Calculated properties

crystal & space group & case & theory & remark & highest Γ-point phonon frequency [cm^-1] & observed \\
\hline
LaBiIn2O6 & Imm2 & - & SevenNet-0+D3(BJ) (machine-learned potential) & without LO-TO splitting & 597 & - \\
Hf2TaAlC4 & Pmmm & - & DFT-PBEsol & without LO-TO splitting & 724 & - \\
ZnAgAu2 & #123 & - & HSE03 & without LO-TO splitting & 165 & - \\
Sc6P3TeSe2 & #12 & keeping the Sc6As3TeSe2 lattice & DFT-PBEsol & without LO-TO splitting & 349 & - \\
ZnCu2CdBa & #119 & - & SevenNet-l3i5 (machine-learned potential) & without LO-TO splitting & 137 & - \\
CdGa2Se4 & P-42m & on the lattice of MgGa2Se4 & PET-OMat-S (machine-learned potential) & without LO-TO splitting & 258 & unstrained CdGa2Se4 (I-4): highest zone-centre phonon 257 cm⁻¹ (single crystal, room-temperature Raman) \\
ZnCd2BeTe4 & #160 & ε_biax = +3% in the (0001) plane, all other strains zero & DFT-HSE06 & without LO-TO splitting & 459 & - \\
ordered Ta0.25Nb0.75Mo & #47 & +1.6% axial strain along [010] at fixed cross-section & DFT-PBEsol & without LO-TO splitting & 250 & - \\